Computed values

We ran PET-MAD-S 1.6 (machine-learned potential) on HfNb2C2 [#166] and found that its bulk modulus is 200 GPa.
When Ti2GeN [R-3m] is calculated with r²SCAN, the unit cell dimension a is 3.032 Å, the c is 19.52 Å, the crystal density is 5.846 g/cm³ and the average nearest-neighbor distance is 2.250 Å.
When Na3H2At [#139] is calculated with PBEsol, the mean clamped-ion dielectric constant is 3.853, the directionally averaged long-wavelength refractive index is 1.963 and the linear birefringence (e-ray index minus o-ray index) is 0.019.
When PtPd2NiGe2 [#115] is calculated with SevenNet-l3i5 (machine-learned potential) (remark: without LO-TO splitting), the ω_max(Γ) is 245 cm-1.
We ran r²SCAN on Ta6V2CrCo3 [#71] (remark: doubtful) and found that its formation enthalpy is -0.1 eV/atom.
When TaWCu2 [Pm] is calculated with HSE03, the atomic volume is 14 Å³ per atom.
We ran WC on Ti2CS [#160] and found that its atomic volume is 12 Å³ per atom. When Ti2CS (P63/mmc) is measured, the volume is 12.49 Å³/atom (diffraction).
When SbFeO3 [#6] is calculated with r²SCAN (remark: not the ground state), the mean distance between the antimony site and the 6 closest atoms is 2.304 Å.